First-principles data

[r2SCAN+U] monazite-type O4PPu: 2p orbital population per O atom (occupied states) = 4.9, occupied O 2p band center relative to the valence band maximum = -4.87 eV
[r²SCAN] Au2S2Y7 (#44): incompressibility = 67 GPa
[r2SCAN+U] CaCu2Eu2O6 (#15): V_zz at the Ca nucleus = 4.30 ×10²¹ V/m², η_Q(Ca) = 0.63, magnitude of the Ca quadrupole coupling constant = 4.24 MHz, frequency of the uppermost Ca NQR line = 0.871 MHz, V_zz at the Cu nucleus = -9.36 ×10²¹ V/m², η_Q(Cu) = 0.26
[r²SCAN] Hf3P4Ru4 (#71): V_zz at the Ru nucleus = 0.87 ×10²¹ V/m², η_Q(Ru) = 0.66, magnitude of the Ru quadrupole coupling constant = 9.64 MHz, frequency of the uppermost Ru NQR line = 2.70 MHz
[r2SCAN+U] NiO6V2 (#38): atomic volume = 14.4 Å³ per atom; vs experiment: NiO6V2 (P-1): volume 10.88 Å³/atom (diffraction)
[r2SCAN+rVV10] InLa3S6 (#36): m_e*[001] = 0.74 m_e, electron effective mass along [010] = 2.0 m_e, electron mass parallel to the a-axis = 2.8 m_e
[r2SCAN+rVV10] AtBr3Cs4 (#65): hole effective mass along [001] = 1.2 m_e, m_h* (∥ a) = 14 m_e
[r²SCAN] AlFePt2 (#59): DOS at E_F = 0.40 per eV per atom
[r²SCAN] H6SiSr (#166): NN Si–H separation = 1.59 Å, NN Sr–H separation = 2.51 Å
[r²SCAN] Ba4Ca5 (#139): magnetic moment per atom = 0.00 μB/atom
[r2SCAN+U shifted to the HSE06 gap] Bi2FeTiO6 (Pm): calculated absorption edge offset above E_g = 0.90 eV, direct absorption onset at α = 10 μm⁻¹ = 3.97 eV, linear absorption coefficient (direct transitions, 589 nm) = 0.26 per μm, ideal solar cell efficiency for a 0.5 μm thick absorber with direct absorption only = 10.3 %
[r²SCAN] Ruddlesden–Popper Fe2La2O7Sr (#139): average spin moment per Fe atom including induced moments = 4.64 μ_B
[r²SCAN] InSSc2 (#160): magnitude of the S quadrupole coupling constant = 0.881 MHz, frequency of the uppermost S NQR line = 0.441 MHz
[r²SCAN] Cu4SnSr (#216): energy separation between the two highest valence bands = 1.40 eV
[r²SCAN] AuGa4Pd (#123): V_zz at the Pd nucleus = 0.27 ×10²¹ V/m², η_Q(Pd) = 0.00, magnitude of the Pd quadrupole coupling constant = 4.28 MHz, frequency of the uppermost Pd NQR line = 1.28 MHz, V_zz at the Ga nucleus = -2.13 ×10²¹ V/m², η_Q(Ga) = 0.95
[r²SCAN] F3K3O3W (#146): electron density-of-states effective mass = 3.4 m_e, effective density of states in the conduction band at 300 K = 1.6e+20 cm⁻³, E_CB2 − E_CB1 = 0.36 eV, hole density-of-states effective mass = 42 m_e, VB effective density of states at 300 K = 6.9e+21 cm⁻³, energy separation between the two highest valence bands = 0.17 eV
[r²SCAN] Cl6LiNaOs (#163): energy above the convex hull = 10 meV per atom, crystal binding energy relative to isolated atoms = 3.33 eV atom⁻¹, density = 3.46 g/cm3, spin-orbit-corrected formation energy per atom = -1.283 eV atom⁻¹
[r2SCAN+rVV10] Fr2O3Rh (#63): atomic volume = 28.0 Å³ per atom
[r2SCAN+U] O3V2 (#15): energy above the convex hull = 0.0 meV per atom, density = 4.91 g/cm3; vs experiment: O3V2 (corundum, R-3c): density 4.87 g/cm³ (given as specific gravity)
[r²SCAN] Ta4Ti2V (#2): 3d orbital population per Ti atom (occupied states) = 2.9, band center ε_3d − E_F of occupied Ti states = -1.31 eV, 5d orbital population per Ta atom (occupied states) = 4.1, band center ε_5d − E_F of occupied Ta states = -1.75 eV, 3d orbital population per V atom (occupied states) = 3.9, band center ε_3d − E_F of occupied V states = -1.36 eV
[r²SCAN] IrPdRh6 (#12): ħω_p (intraband, unscreened) = 6.89 eV, smallest eigenvalue of the unscreened plasma frequency tensor = 6.52 eV, lowest plasmon energy = 8.89 eV, LSPR quality factor −ε′/ε″ (λ = 633 nm) = 1.1, fraction of incident sunlight absorbed by an opaque specimen = 17 %, visible transmittance T_vis at a film thickness of 10 nm = 10 %
[r²SCAN] pyrochlore Lu2Ge2O7 (Fd-3m): ⟨V_Bader⟩(Lu) = 11.4 Å^3, ⟨V_Bader⟩(Ge) = 6.1 Å^3, ⟨V_Bader⟩(O) = 11.9 Å^3
[r2SCAN+rVV10] SrY2Te4 (Pnma): electron effective mass along [010] = 0.24 m_e, m_e*[001] = 0.76 m_e, electron mass parallel to the a-axis = 1.2 m_e
[r2SCAN+rVV10] C10H7N3O5Zn (Cc): atomic volume = 9.4 Å³ per atom